Q: What does DFT (PBEsol) give for B5N3Sb2 (space group R3m)?
A: The density is 5.452 g/cm³, the mean nearest-neighbour distance is 1.804 Å, the cell length a is 2.742 Å, the unit cell dimension c is 47.64 Å and the ⟨dNN⟩ (Sb site, 4-fold coordination) is 2.632 Å.

Q: What does DFT (PBE) give for Au₃Mg (space group Pm3̄m)?
A: The average volume per atom is 17.8 Å3/atom.
As measured, Au3Mg (Cmcm) has a volume of 16.92 Å³/atom (diffraction).

Task: estimate the PW91 result for AgMgAuSn (space group F4̄3m).
Answer: DOS within ~0.2 eV of EF 0.337 states/eV per atom and average Fermi velocity 8.841 10⁵ m/s

Q: What does PET-OMat-S (machine-learned potential) give for GeSc₂Te₄ (space group Cmme)?
A: The E_form is -0.81 eV/atom.

Q: What does DFT (PBE) give for cubic CdTe (under biaxial strain of +2% in the (111) plane)?
A: The minimum optical phonon frequency ω_min at the Γ point (imaginary modes negative) is 123.4 cm^-1.

Task: estimate the r2SCAN meta-GGA result for a 2D sheet of SnTe₂ (remark: doubtful: so small a gap may close between the k-points).
Answer: theoretical electronic band gap 0.02 eV

Q: What does PET-MAD-S 1.6 (machine-learned potential) give for Ca₃PbF₈ (space group Cmmm) (under biaxial strain of +3% in the (001) plane)?
A: The elastic strain energy is 9.507 meV per atom and the mean biaxial stress (tension positive) is 3.401 GPa.

Task: estimate the PET-OMat-S (machine-learned potential) result for Mg₃FeTe₄ (space group P4̄m2).
Answer: Debye temperature derived from elastic moduli 189.8 K

Q: What does r2SCAN meta-GGA give for In₂AlP₂As (space group P3m1)?
A: The hole conductivity effective mass (directional harmonic mean) is 0.208 m_e.

Task: estimate the SevenNet-0 (machine-learned potential) result for TiCoCu₂Al₈ (space group P422).
Answer: average volume per atom 15.1 Å3/atom

Q: What does r²SCAN+D3(BJ) give for AuBi₃ (space group P4/mmm)?
A: The DOS within ~0.2 eV of EF is 0.441 states/eV per atom and the average Fermi velocity is 11.45 10⁵ m/s.

Task: estimate the DFT-LDA result for SnCu (space group P4/nmm).
Answer: theoretical electronic band gap 0.00 eV

Task: estimate the PET-OMAD-S (machine-learned potential) result for In₃AlAs₄ (space group Cm) (under biaxial strain of -0.5% in the (001) plane).
Answer: average volume per atom 26.7 Å3/atom

Q: What does GW (G0W0@PBE) give for Al₂SbAs (space group P4̄m2)?
A: The theoretical electronic band gap is 1.37 eV.

Q: What does r2SCAN meta-GGA give for Fe₃Pt₂Pd₃Ag₄ (space group P2/m) (remark: not the ground state)?
A: The theoretical electronic band gap is 0.00 eV.

Q: What does SevenNet-0 (machine-learned potential) give for Pt₂Ni₃ (space group I4/mmm)?
A: The E_form is 0.09 eV/atom.